Relaxed structures from a DFT study of Co on Li's site in LiTaO3 (R3c)

They can include metastable forms and reference structures, such as a clean host or a free molecule. Learned potentials proposed many of the starting structures, and made any amorphous part.

A periodic cell (CoLi37O114Ta38, charge +1, atomic moments summing to 2.9 μB), relaxed in r2SCAN:
190
Lattice="7.706 10.3812 4.6005 12.8434 -1.483 -4.6005 -5.1374 11.8642 -4.6005" pbc="T T T"
Co 7.71 10.382 -9.133
O 8.346 8.968 -7.578
O 6.156 10.533 -7.571
O 8.611 11.644 -7.576
Li 5.134 8.895 -6.884
Li 10.274 8.896 -6.884
Li 7.705 13.347 -6.884
Ta 10.285 5.93 -6.173
Ta 2.562 10.37 -6.174
Ta 10.27 14.838 -6.174
Ta 7.705 10.379 -6.149
O 12.201 3.014 -5.228
O 9.273 4.611 -5.222
O 6.786 5.722 -5.227
O 11.926 5.727 -5.221
O 4.495 7.464 -5.229
O 9.628 7.469 -5.235
O 6.71 9.049 -5.232
O 1.567 9.053 -5.22
O 11.84 9.058 -5.227
O -0.921 10.173 -5.227
O 4.223 10.174 -5.234
O 9.357 10.182 -5.234
O 1.927 11.91 -5.223
O 7.053 11.91 -5.235
O 12.202 11.914 -5.227
O 4.132 13.507 -5.225
O 9.269 13.501 -5.234
O 6.785 14.621 -5.229
O 11.92 14.622 -5.223
O 9.628 16.363 -5.222
O 11.842 17.957 -5.225
Li 10.277 2.972 -4.572
Li 2.569 7.41 -4.568
Li 7.708 7.406 -4.565
Li 12.847 7.415 -4.568
Li 0.006 11.856 -4.572
Li 5.131 11.864 -4.565
Li 10.28 11.867 -4.566
Li 7.704 16.313 -4.568
Li 12.835 16.309 -4.572
Ta 10.231 0.022 -3.891
Ta 7.709 4.447 -3.883
Ta 12.846 4.447 -3.876
Ta -0.004 8.894 -3.876
Ta 5.128 8.894 -3.879
Ta 10.28 8.891 -3.879
Ta 2.565 13.342 -3.883
Ta 12.841 13.349 -3.883
Ta -2.527 13.37 -3.892
Ta 7.707 13.354 -3.879
Ta 15.41 17.745 -3.893
Ta 10.272 17.798 -3.876
O 8.621 -0.2 -2.921
O 5.779 1.531 -2.926
O 10.919 1.528 -2.931
O 3.57 3.125 -2.926
O 8.709 3.122 -2.926
O 13.851 3.121 -2.926
O 6.056 4.241 -2.925
O 11.196 4.238 -2.927
O 3.212 5.982 -2.928
O 8.349 5.979 -2.927
O 13.488 5.978 -2.924
O 1 7.575 -2.922
O 6.139 7.577 -2.928
O 11.277 7.571 -2.926
O -1.654 8.689 -2.928
O 3.486 8.692 -2.927
O 8.627 8.69 -2.931
O 13.762 8.69 -2.928
O 0.64 10.43 -2.928
O 5.78 10.429 -2.932
O 10.917 10.428 -2.93
O 16.056 10.428 -2.929
O -1.57 12.025 -2.928
O 3.57 12.025 -2.925
O 8.709 12.025 -2.93
O 13.848 12.023 -2.923
O 0.917 13.142 -2.927
O 6.06 13.139 -2.929
O 11.197 13.141 -2.926
O 16.334 13.138 -2.926
O -1.916 14.878 -2.922
O 3.212 14.881 -2.925
O 8.352 14.88 -2.928
O 13.49 14.88 -2.928
O 1.003 16.475 -2.924
O 6.141 16.471 -2.926
O 11.28 16.475 -2.925
O 16.41 16.467 -2.919
O 3.49 17.59 -2.928
O 8.627 17.591 -2.923
O 13.766 17.591 -2.93
O 10.919 19.334 -2.929
Li 7.697 1.486 -2.26
Li -0.002 5.937 -2.27
Li 5.136 5.933 -2.27
Li 10.273 5.928 -2.272
Li 15.406 5.927 -2.27
Li 2.566 10.38 -2.272
Li 7.705 10.379 -2.273
Li 12.84 10.378 -2.27
Li 0.007 14.833 -2.26
Li 5.139 14.826 -2.269
Li 10.275 14.829 -2.272
Li 15.41 14.819 -2.261
Li 7.711 19.274 -2.27
Ta 0.019 2.993 -1.606
Ta 5.143 2.972 -1.593
Ta 10.275 2.961 -1.583
Ta 2.567 7.411 -1.58
Ta 7.706 7.414 -1.584
Ta 12.846 7.413 -1.58
Ta 17.947 7.415 -1.606
Ta -0.002 11.863 -1.583
Ta 5.138 11.862 -1.584
Ta 10.275 11.862 -1.584
Ta 15.403 11.862 -1.592
Ta 2.574 16.303 -1.593
Ta 7.705 16.314 -1.58
Ta 12.845 16.313 -1.583
Ta 5.153 20.729 -1.607
O 1.903 0.034 -0.634
O 4.13 1.632 -0.632
O 1.655 2.759 -0.632
O 6.781 2.757 -0.625
O 4.492 4.494 -0.624
O 9.629 4.495 -0.628
O 1.563 6.09 -0.625
O 6.7 6.093 -0.625
O 11.84 6.089 -0.627
O 4.214 7.207 -0.624
O 9.354 7.205 -0.626
O 14.494 7.206 -0.626
O 1.924 8.947 -0.629
O 7.063 8.947 -0.63
O 12.202 8.945 -0.625
O 17.335 8.953 -0.634
O 4.133 10.542 -0.625
O 9.272 10.541 -0.628
O 14.414 10.54 -0.622
O 19.576 10.526 -0.625
O 1.648 11.66 -0.627
O 6.786 11.656 -0.629
O 11.923 11.653 -0.627
O 17.073 11.657 -0.634
O 4.498 13.397 -0.628
O 9.633 13.396 -0.627
O 14.773 13.392 -0.626
O 1.567 14.995 -0.624
O 6.704 14.991 -0.622
O 11.844 14.988 -0.625
O 4.215 16.109 -0.623
O 9.356 16.106 -0.628
O 7.063 17.847 -0.627
O 1.919 17.855 -0.635
O 4.132 19.433 -0.63
O 1.648 20.585 -0.631
Li 7.702 4.448 0.027
Li 2.569 4.456 0.032
Li 5.139 8.897 0.019
Li 10.274 8.897 0.019
Li 15.405 8.891 0.031
Li 2.572 13.349 0.027
Li 7.707 13.344 0.02
Li 12.846 13.341 0.027
Li 5.146 17.791 0.032
Ta 5.135 5.93 0.717
Ta 10.271 5.918 0.707
Ta 2.559 10.388 0.707
Ta 7.705 10.38 0.71
Ta 12.843 10.379 0.717
Ta 5.136 14.829 0.718
Ta 10.286 14.832 0.707
O 3.488 5.722 1.677
O 5.779 7.465 1.676
O 10.923 7.458 1.669
O 3.565 9.057 1.673
O 8.708 9.057 1.672
O 13.848 9.058 1.679
O 6.058 10.175 1.672
O 11.195 10.171 1.676
O 8.35 11.912 1.671
O 6.142 13.507 1.68
O 8.628 14.628 1.671
O 5.779 16.363 1.677
Li 7.707 7.416 2.301
Li 5.135 11.857 2.306
Li 10.271 11.861 2.305

A periodic cell (CoLi37O114Ta38, charge +3, atomic moments summing to 1 μB), relaxed in r2SCAN:
190
Lattice="7.706 10.3812 4.6005 12.8434 -1.483 -4.6005 -5.1374 11.8642 -4.6005" pbc="T T T"
O 8.398 8.908 -7.441
O 6.087 10.518 -7.442
O 8.636 11.714 -7.44
Li 10.304 8.873 -6.851
Li 7.714 13.384 -6.855
Li 5.102 8.887 -6.85
Ta 7.706 10.38 -6.253
Ta 10.283 5.916 -6.162
Ta 2.551 10.379 -6.16
Ta 10.281 14.844 -6.161
O 12.161 2.971 -5.183
O 9.263 4.604 -5.218
O 6.787 5.719 -5.218
O 11.924 5.709 -5.212
O 9.642 7.445 -5.201
O 4.509 7.47 -5.235
O 1.553 9.063 -5.209
O 11.825 9.066 -5.236
O -0.937 10.226 -5.185
O 4.198 10.172 -5.202
O 1.925 11.92 -5.218
O 12.203 11.912 -5.218
O 4.13 13.508 -5.219
O 9.273 13.523 -5.207
O 6.782 14.606 -5.234
O 11.928 14.615 -5.218
O 9.641 16.367 -5.209
O 11.894 17.941 -5.183
O 6.725 9.101 -5.146
O 9.304 10.17 -5.146
O 7.087 11.866 -5.143
Li 10.267 11.863 -4.651
Li 10.248 2.946 -4.561
Li 2.568 7.412 -4.571
Li 7.712 7.421 -4.647
Li 12.845 7.414 -4.573
Li 0 11.895 -4.559
Li 5.14 11.854 -4.646
Li 7.704 16.313 -4.571
Li 12.871 16.294 -4.562
Ta 10.267 -0.06 -3.866
Ta 7.685 4.413 -3.891
Ta 12.851 4.451 -3.859
Ta -0.002 8.887 -3.858
Ta 5.124 8.892 -3.881
Ta 10.287 8.888 -3.881
Ta 12.885 13.344 -3.892
Ta -2.615 13.381 -3.866
Ta 2.55 13.382 -3.891
Ta 7.707 13.361 -3.882
Ta 10.267 17.802 -3.857
Ta 15.465 17.822 -3.868
Li 7.707 10.379 -3.331
O 8.642 -0.204 -2.917
O 5.783 1.523 -2.907
O 10.932 1.503 -2.94
O 3.582 3.113 -2.935
O 8.712 3.109 -2.931
O 13.856 3.128 -2.916
O 6.052 4.225 -2.913
O 11.197 4.234 -2.915
O 3.189 5.958 -2.919
O 8.353 5.957 -2.903
O 13.499 5.97 -2.914
O 0.991 7.568 -2.914
O 6.131 7.571 -2.907
O 11.305 7.573 -2.915
O -1.65 8.683 -2.913
O 3.476 8.668 -2.914
O 8.632 8.681 -2.912
O 13.797 8.679 -2.917
O 0.636 10.429 -2.916
O 5.772 10.428 -2.912
O 10.928 10.419 -2.907
O 16.062 10.443 -2.937
O -1.592 12.029 -2.94
O 3.552 12.03 -2.903
O 8.716 12.032 -2.912
O 13.864 12.025 -2.914
O 0.908 13.144 -2.93
O 16.339 13.145 -2.905
O 6.061 13.151 -2.906
O 11.213 13.153 -2.903
O -1.928 14.863 -2.919
O 3.202 14.89 -2.915
O 8.338 14.9 -2.915
O 13.5 14.887 -2.931
O 0.996 16.474 -2.907
O 6.135 16.504 -2.919
O 11.284 16.479 -2.915
O 16.408 16.484 -2.92
O 3.474 17.586 -2.936
O 8.628 17.604 -2.913
O 13.784 17.61 -2.937
O 10.914 19.332 -2.915
Li 7.699 1.477 -2.265
Li 5.124 5.922 -2.255
Li 10.308 5.92 -2.307
Li 15.389 5.922 -2.281
Li 0.002 5.96 -2.281
Li 2.541 10.356 -2.306
Li 12.859 10.37 -2.256
Li -0.002 14.836 -2.266
Li 5.136 14.847 -2.256
Li 15.42 14.828 -2.268
Li 10.267 14.865 -2.311
Li 7.725 19.263 -2.282
Ta 10.279 2.935 -1.608
Ta 0.018 3.045 -1.602
Ta 5.108 2.952 -1.571
Ta 7.717 7.348 -1.643
Ta 2.557 7.397 -1.576
Ta 12.866 7.41 -1.577
Ta 17.913 7.385 -1.595
Ta 15.438 11.843 -1.572
Ta -0.026 11.872 -1.607
Ta 5.076 11.887 -1.644
Ta 10.328 11.906 -1.644
Ta 2.574 16.345 -1.571
Ta 7.698 16.331 -1.576
Ta 12.867 16.332 -1.608
Ta 5.197 20.713 -1.599
O 1.713 0.033 -0.675
O 4.07 1.614 -0.653
O 19.669 10.361 -0.672
O 17.117 11.613 -0.654
O 1.933 17.912 -0.652
O 1.741 20.744 -0.67
O 1.634 2.781 -0.599
O 6.767 2.755 -0.61
O 4.489 4.478 -0.605
O 9.634 4.492 -0.633
O 1.531 6.065 -0.64
O 6.701 6.089 -0.618
O 11.841 6.11 -0.606
O 4.2 7.172 -0.622
O 9.336 7.235 -0.615
O 14.532 7.19 -0.64
O 1.942 8.935 -0.606
O 6.985 8.897 -0.571
O 12.239 8.947 -0.623
O 17.326 8.921 -0.6
O 4.169 10.542 -0.613
O 9.354 10.497 -0.572
O 14.427 10.544 -0.605
O 1.644 11.653 -0.632
O 6.783 11.749 -0.572
O 11.927 11.655 -0.619
O 4.492 13.398 -0.618
O 9.616 13.364 -0.613
O 14.78 13.379 -0.61
O 1.572 15.006 -0.61
O 6.682 15.021 -0.622
O 11.843 14.993 -0.631
O 4.204 16.117 -0.606
O 9.337 16.096 -0.607
O 7.055 17.885 -0.639
O 4.16 19.441 -0.601
Li 5.041 8.824 -0.078
Li 10.387 8.848 -0.081
Li 7.693 13.465 -0.087
Li 7.684 4.443 0.031
Li 12.861 13.329 0.031
Li 2.575 13.365 0.031
Li 2.568 4.465 0.055
Li 15.398 8.887 0.052
Li 5.15 17.788 0.054
Ta 7.708 10.382 0.345
Ta 5.141 5.92 0.73
Ta 10.246 5.891 0.676
Ta 2.552 10.422 0.678
Ta 12.851 10.388 0.729
Ta 5.127 14.83 0.731
Ta 10.327 14.824 0.675
O 3.489 5.727 1.686
O 5.777 7.476 1.683
O 10.836 7.502 1.662
O 3.651 9.109 1.664
O 13.846 9.056 1.684
O 11.185 10.161 1.683
O 6.155 13.502 1.685
O 8.634 14.535 1.663
O 5.785 16.359 1.685
O 8.53 9.172 1.873
O 6.247 10.27 1.873
O 8.343 11.704 1.871
Li 7.677 7.377 2.31
Li 5.116 11.908 2.307
Li 10.323 11.855 2.311
Co 7.706 10.386 3.088

A periodic cell (CoLi37O114Ta38, charge +5, atomic moments summing to 2.8 μB), relaxed in r2SCAN:
190
Lattice="7.706 10.3812 4.6005 12.8434 -1.483 -4.6005 -5.1374 11.8642 -4.6005" pbc="T T T"
O 8.402 8.907 -7.45
O 6.086 10.515 -7.45
O 8.636 11.717 -7.45
Li 5.098 8.893 -6.846
Li 10.301 8.863 -6.847
Li 7.724 13.383 -6.848
Ta 7.708 10.379 -6.248
Ta 10.301 5.904 -6.137
Ta 2.536 10.371 -6.138
Ta 10.286 14.863 -6.137
O 12.175 2.963 -5.184
O 9.272 4.597 -5.205
O 6.794 5.719 -5.216
O 11.94 5.705 -5.203
O 9.65 7.442 -5.203
O 4.514 7.471 -5.236
O 1.543 9.052 -5.203
O 11.824 9.069 -5.236
O -0.95 10.219 -5.184
O 4.192 10.166 -5.204
O 1.917 11.916 -5.204
O 12.201 11.918 -5.217
O 4.128 13.503 -5.216
O 9.28 13.531 -5.204
O 6.785 14.6 -5.236
O 11.933 14.627 -5.206
O 9.64 16.383 -5.204
O 11.897 17.957 -5.184
O 6.726 9.103 -5.148
O 9.305 10.168 -5.149
O 7.094 11.869 -5.149
Li 10.254 2.94 -4.571
Li 2.571 7.419 -4.569
Li 7.714 7.423 -4.64
Li 12.839 7.41 -4.569
Li -0.01 11.893 -4.571
Li 5.144 11.851 -4.641
Li 10.264 11.864 -4.642
Li 7.712 16.307 -4.569
Li 12.877 16.305 -4.572
Ta 7.688 4.407 -3.885
Ta 5.124 8.888 -3.882
Ta 10.29 8.888 -3.882
Ta 12.89 13.35 -3.885
Ta 2.545 13.382 -3.886
Ta 7.708 13.361 -3.881
Ta 10.215 -0.063 -3.832
Ta 12.862 4.443 -3.848
Ta -0.012 8.883 -3.849
Ta -2.59 13.429 -3.832
Ta 10.272 17.812 -3.847
Ta 15.496 17.772 -3.831
Li 7.707 10.379 -3.319
O 8.612 -0.192 -2.903
O 5.764 1.521 -2.896
O 10.94 1.49 -2.946
O 3.581 3.135 -2.929
O 8.714 3.099 -2.929
O 13.879 3.121 -2.918
O 6.055 4.221 -2.902
O 11.203 4.222 -2.919
O 3.199 5.972 -2.927
O 8.358 5.953 -2.906
O 13.499 5.968 -2.912
O 0.991 7.571 -2.91
O 6.13 7.571 -2.9
O 11.303 7.572 -2.913
O -1.665 8.665 -2.918
O 3.478 8.67 -2.912
O 8.635 8.674 -2.908
O 13.779 8.68 -2.927
O 0.624 10.431 -2.918
O 5.766 10.43 -2.909
O 10.93 10.419 -2.902
O 16.044 10.428 -2.931
O -1.608 12.026 -2.944
O 3.549 12.03 -2.905
O 8.721 12.036 -2.909
O 13.868 12.029 -2.904
O 0.899 13.148 -2.929
O 16.351 13.127 -2.895
O 6.063 13.151 -2.9
O 11.216 13.156 -2.905
O -1.901 14.883 -2.904
O 3.199 14.89 -2.903
O 8.341 14.897 -2.913
O 13.51 14.892 -2.931
O 16.411 16.448 -2.903
O 1.007 16.493 -2.895
O 6.144 16.487 -2.927
O 11.294 16.487 -2.919
O 3.496 17.577 -2.93
O 8.632 17.601 -2.912
O 13.791 17.625 -2.943
O 10.908 19.354 -2.919
Li 5.13 5.928 -2.26
Li 10.314 5.913 -2.346
Li 15.349 5.901 -2.281
Li 0.008 6.001 -2.28
Li 2.534 10.355 -2.346
Li 12.852 10.374 -2.26
Li 5.14 14.837 -2.259
Li 10.272 14.871 -2.348
Li 7.765 19.237 -2.281
Li 7.677 1.491 -2.24
Li 15.42 14.797 -2.239
Li 0.025 14.85 -2.24
Ta 0.037 3.111 -1.68
Ta 17.837 7.371 -1.681
Ta 10.334 11.912 -1.65
Ta 5.248 20.655 -1.682
Ta 10.284 2.911 -1.617
Ta 5.104 2.958 -1.572
Ta 7.722 7.338 -1.649
Ta 2.557 7.396 -1.579
Ta 12.867 7.41 -1.579
Ta 15.436 11.837 -1.571
Ta -0.049 11.882 -1.617
Ta 5.067 11.887 -1.65
Ta 2.582 16.345 -1.571
Ta 7.7 16.332 -1.579
Ta 12.887 16.345 -1.616
O 1.603 -0.002 -0.653
O 4.039 1.613 -0.655
O 19.753 10.282 -0.65
O 17.134 11.587 -0.656
O 1.949 17.941 -0.656
O 1.61 2.728 -0.611
O 6.76 2.75 -0.609
O 4.49 4.479 -0.582
O 9.623 4.474 -0.641
O 1.538 6.062 -0.641
O 6.695 6.091 -0.614
O 11.84 6.099 -0.618
O 4.196 7.174 -0.612
O 9.329 7.225 -0.597
O 14.531 7.195 -0.642
O 1.936 8.94 -0.618
O 6.987 8.893 -0.575
O 12.241 8.942 -0.613
O 17.385 8.926 -0.612
O 9.355 10.499 -0.574
O 14.427 10.543 -0.583
O 4.165 10.554 -0.596
O 11.928 11.647 -0.614
O 1.634 11.674 -0.638
O 6.779 11.746 -0.573
O 4.5 13.401 -0.613
O 9.629 13.361 -0.597
O 14.788 13.374 -0.61
O 1.574 15.016 -0.609
O 6.687 15.024 -0.612
O 11.865 14.993 -0.639
O 4.206 16.117 -0.582
O 9.348 16.098 -0.617
O 7.052 17.881 -0.641
O 4.129 19.488 -0.611
O 1.769 20.861 -0.649
Li 5.042 8.84 -0.204
Li 10.375 8.839 -0.21
Li 7.708 13.458 -0.212
Li 7.67 4.437 0.024
Li 12.872 13.319 0.024
Li 2.58 13.383 0.024
Li 2.568 4.492 0.063
Li 15.376 8.872 0.062
Li 5.178 17.774 0.063
Ta 7.708 10.379 0.325
Ta 10.246 5.838 0.635
Ta 2.505 10.452 0.635
Ta 10.371 14.847 0.636
Ta 5.139 5.92 0.728
Ta 12.854 10.385 0.727
Ta 5.13 14.834 0.727
O 3.496 5.738 1.697
O 5.808 7.487 1.706
O 10.874 7.469 1.651
O 3.604 9.093 1.653
O 13.834 9.054 1.697
O 11.165 10.181 1.707
O 6.152 13.472 1.707
O 8.644 14.576 1.656
O 5.793 16.348 1.697
O 8.528 9.18 1.877
O 6.257 10.27 1.877
O 8.338 11.691 1.877
Li 7.712 7.335 2.253
Li 5.068 11.899 2.252
Li 10.342 11.903 2.254
Co 7.707 10.38 3.12

A periodic cell (CoLi15O48Ta16, charge +2), relaxed in r2SCAN with forces of up to 0.36 eV/Å left:
80
Lattice="5.1374 -8.8982 0 -5.1374 -8.8982 0 -5.1374 -2.9661 -9.201" pbc="T T T"
Li -5.149 -11.795 -9.175
Li -7.647 -7.423 -9.175
Li -2.62 -7.446 -9.163
Ta -5.138 -14.822 -8.47
Ta -7.782 -10.38 -8.464
Ta -2.53 -10.437 -8.466
Ta -5.108 -5.862 -8.46
O -4.145 -16.137 -7.483
O -6.775 -15.029 -7.485
O -1.635 -15.013 -7.533
O -4.498 -13.306 -7.485
O -6.721 -11.688 -7.533
O -4.209 -10.605 -7.515
O -1.921 -8.865 -7.535
O -7.083 -8.836 -7.52
O -4.121 -7.232 -7.517
O -4.206 -19.431 -7.412
O -1.611 -11.712 -7.413
O -4.454 -4.424 -7.417
Li -5.134 -8.886 -7.334
Li -2.558 -13.357 -6.821
Li -0.021 -8.9 -6.827
Li -2.556 -4.424 -6.829
Ta -2.597 -16.303 -6.215
Ta -5.136 -11.885 -6.217
Ta 0 -11.86 -6.194
Ta -2.541 -7.39 -6.215
O -3.53 -17.593 -5.175
O -3.202 -14.755 -5.224
O -6.164 -13.189 -5.226
O -1.03 -13.137 -5.164
O -3.547 -12.045 -5.176
O -5.863 -10.349 -5.189
O -0.594 -10.319 -5.171
O -3.52 -8.79 -5.195
O -0.913 -7.624 -5.212
O -6.035 -7.544 -5.194
O -3.209 -5.933 -5.179
O -3.517 -3.207 -5.158
Li -2.463 -10.44 -4.65
Li 0.004 -14.699 -4.642
Li 2.459 -10.423 -4.639
Li -0.001 -5.927 -4.535
Ta -5.136 -8.898 -4.17
Ta -2.599 -13.368 -3.877
Ta -0.013 -8.859 -3.874
Ta -2.533 -4.45 -3.883
O -1.573 -14.65 -2.881
O -4.228 -13.552 -2.896
O 0.919 -13.63 -2.916
O -1.989 -11.765 -2.922
O 1.071 -10.177 -2.916
O -1.63 -9.095 -2.873
O 0.649 -7.344 -2.904
O -1.554 -5.771 -2.899
O -1.935 -2.926 -2.88
O -4.266 -10.12 -2.751
O -1.498 -17.93 -2.745
O -4.515 -7.531 -2.744
Li 0.004 -11.85 -2.484
Li -2.529 -7.402 -2.266
Li 2.541 -7.376 -2.265
Li -0.015 -3.006 -2.252
Ta 0.004 -14.761 -1.575
Ta -2.525 -10.415 -1.574
Ta 2.514 -10.401 -1.573
Ta -0.003 -5.931 -1.552
Co -5.138 -8.892 -1.539
O -0.927 -16.296 -0.653
O -3.375 -8.835 -0.653
O -0.683 -13.303 -0.579
O -3.536 -11.689 -0.575
O 1.583 -11.725 -0.581
O -0.917 -10.552 -0.575
O 1.909 -8.881 -0.579
O -1.049 -7.234 -0.603
O 1.655 -6.175 -0.598
O -3.523 -6.101 -0.573
O -0.61 -4.361 -0.608
O -0.842 -1.544 -0.647

A periodic cell (CoLi37O114Ta38, charge +4, atomic moments summing to 1.9 μB), relaxed in r2SCAN:
190
Lattice="7.706 10.3812 4.6005 12.8434 -1.483 -4.6005 -5.1374 11.8642 -4.6005" pbc="T T T"
Co 7.679 10.378 -8.908
O 8.328 9.052 -7.67
O 6.252 10.519 -7.672
O 8.541 11.551 -7.686
Li 5.121 8.877 -6.885
Li 10.294 8.896 -6.903
Li 7.694 13.362 -6.885
Ta 10.312 5.938 -6.166
Ta 2.568 10.354 -6.172
Ta 10.261 14.833 -6.175
Ta 7.714 10.372 -6.069
O 9.626 7.485 -5.258
O 4.249 10.167 -5.261
O 9.258 13.483 -5.251
O 12.203 2.963 -5.217
O 9.274 4.619 -5.228
O 6.793 5.714 -5.237
O 11.933 5.717 -5.221
O 4.503 7.471 -5.244
O 6.727 9.023 -5.242
O 1.563 9.063 -5.217
O 11.84 9.058 -5.237
O -0.964 10.196 -5.212
O 9.379 10.203 -5.245
O 1.946 11.912 -5.233
O 7.036 11.908 -5.249
O 12.211 11.918 -5.234
O 4.129 13.514 -5.231
O 6.794 14.614 -5.239
O 11.921 14.607 -5.236
O 9.648 16.363 -5.227
O 11.898 17.989 -5.216
Li 10.292 3.005 -4.598
Li 2.567 7.415 -4.572
Li 12.85 7.405 -4.567
Li 0.044 11.833 -4.6
Li 5.117 11.869 -4.558
Li 7.714 16.315 -4.571
Li 12.813 16.309 -4.603
Li 7.719 7.387 -4.548
Li 10.296 11.881 -4.549
Ta 10.179 0.082 -3.95
Ta -2.465 13.371 -3.975
Ta 7.739 4.446 -3.893
Ta 12.849 4.433 -3.872
Ta -0.007 8.899 -3.874
Ta 5.117 8.89 -3.873
Ta 10.299 8.877 -3.872
Ta 2.561 13.331 -3.891
Ta 7.716 13.37 -3.873
Ta 12.839 13.373 -3.895
Ta 15.425 17.667 -3.934
Ta 10.287 17.801 -3.879
O 8.66 -0.201 -2.919
O 5.777 1.529 -2.925
O 10.947 1.508 -2.946
O 3.579 3.138 -2.937
O 8.719 3.108 -2.941
O 13.859 3.11 -2.931
O 6.063 4.24 -2.922
O 11.192 4.224 -2.942
O 3.218 5.99 -2.93
O 8.354 5.973 -2.929
O 13.479 5.963 -2.92
O 0.996 7.587 -2.918
O 6.145 7.579 -2.936
O 11.285 7.563 -2.926
O -1.668 8.683 -2.939
O 3.483 8.691 -2.928
O 8.634 8.687 -2.943
O 13.755 8.689 -2.936
O 0.636 10.439 -2.94
O 5.778 10.427 -2.942
O 10.917 10.426 -2.936
O 16.046 10.422 -2.939
O -1.588 12.015 -2.941
O 3.569 12.028 -2.929
O 8.715 12.028 -2.937
O 13.854 12.026 -2.922
O 0.905 13.142 -2.946
O 6.063 13.136 -2.938
O 11.209 13.143 -2.928
O 16.346 13.13 -2.926
O -1.955 14.832 -2.921
O 3.211 14.88 -2.916
O 8.36 14.884 -2.928
O 13.506 14.896 -2.946
O 1.008 16.489 -2.92
O 6.157 16.473 -2.926
O 11.306 16.479 -2.946
O 16.396 16.477 -2.91
O 3.501 17.573 -2.94
O 8.652 17.591 -2.921
O 13.783 17.632 -2.95
O 10.926 19.347 -2.941
Li 10.281 5.922 -2.282
Li 15.364 5.895 -2.283
Li 0.008 5.966 -2.285
Li 5.151 5.957 -2.276
Li 2.563 10.379 -2.312
Li 7.708 10.38 -2.282
Li 12.818 10.377 -2.27
Li 0.012 14.84 -2.257
Li 5.156 14.816 -2.278
Li 10.284 14.838 -2.299
Li 7.715 19.27 -2.28
Li 7.694 1.49 -2.243
Li 15.417 14.798 -2.24
Ta 0.08 3.039 -1.683
Ta 17.848 7.445 -1.722
Ta 5.169 3.008 -1.627
Ta 10.284 2.954 -1.589
Ta 2.564 7.402 -1.576
Ta 7.714 7.418 -1.592
Ta 12.86 7.414 -1.576
Ta -0.04 11.873 -1.61
Ta 5.141 11.864 -1.594
Ta 10.278 11.864 -1.592
Ta 15.368 11.861 -1.627
Ta 2.596 16.281 -1.62
Ta 7.709 16.324 -1.577
Ta 12.871 16.338 -1.605
Ta 5.144 20.725 -1.636
O 4.105 1.592 -0.677
O 17.128 11.649 -0.683
O 1.905 17.913 -0.674
O 1.698 0.008 -0.587
O 1.659 2.755 -0.635
O 6.771 2.752 -0.626
O 4.498 4.484 -0.607
O 9.642 4.488 -0.631
O 1.553 6.082 -0.635
O 6.693 6.107 -0.626
O 11.851 6.095 -0.616
O 4.207 7.213 -0.607
O 9.355 7.199 -0.625
O 14.516 7.195 -0.646
O 1.923 8.946 -0.628
O 12.21 8.935 -0.609
O 7.07 8.95 -0.643
O 17.37 8.96 -0.639
O 19.747 10.33 -0.56
O 4.128 10.547 -0.626
O 9.274 10.544 -0.632
O 14.43 10.544 -0.608
O 11.928 11.638 -0.632
O 1.639 11.677 -0.64
O 6.786 11.654 -0.642
O 4.515 13.404 -0.629
O 9.649 13.4 -0.628
O 14.793 13.383 -0.629
O 1.571 15.015 -0.625
O 6.718 15 -0.607
O 11.864 15.001 -0.635
O 4.21 16.118 -0.606
O 9.363 16.11 -0.626
O 7.071 17.864 -0.639
O 4.106 19.445 -0.637
O 1.768 20.893 -0.557
Li 5.151 8.92 -0.088
Li 7.726 13.33 -0.057
Li 2.568 4.477 0.033
Li 7.702 4.457 0.002
Li 10.265 8.894 -0.022
Li 15.388 8.872 0.034
Li 12.861 13.327 -0.006
Li 2.587 13.379 -0.007
Li 5.184 17.784 0.014
Ta 2.503 10.44 0.642
Ta 5.142 5.933 0.719
Ta 10.283 5.902 0.69
Ta 7.713 10.384 0.694
Ta 12.844 10.38 0.722
Ta 5.146 14.828 0.721
Ta 10.34 14.852 0.663
O 6.046 10.188 1.647
O 8.362 11.922 1.642
O 3.494 5.705 1.676
O 5.811 7.478 1.711
O 10.897 7.461 1.696
O 8.694 9.048 1.657
O 3.538 9.061 1.678
O 13.863 9.065 1.68
O 11.183 10.185 1.706
O 6.142 13.486 1.713
O 8.652 14.633 1.683
O 5.776 16.368 1.68
Li 7.752 7.369 2.134
Li 5.09 11.862 2.152
Li 10.287 11.9 2.188
